Computed values

r2SCAN+U predicts that alpha′-NaV2O5 has a volume of 12.2 Å³ per atom. When it is measured, the volume is 12.12 Å³/atom (diffraction).
r2SCAN gives Ca2GaPN4 [Pmn21] a volume of 13.1 Å³ per atom.
r2SCAN gives NbAu [P4/nmm] a volume of 17.8 Å³ per atom.
r2SCAN gives Ag5GaSn [C2/c, #15] a volume of 18.3 Å³ per atom.
r2SCAN gives Hf3ZrN4 [Pm-3m] a volume of 11.7 Å³ per atom.
r2SCANh predicts that YAgTe2 [P-421m] has a volume of 29.9 Å³ per atom.
r2SCAN gives Li6TlPb3 [P2_1/m, #11] a volume of 20.8 Å³ per atom.
r2SCAN predicts that CaGeF6 [R-3] has a volume of 14.2 Å³ per atom.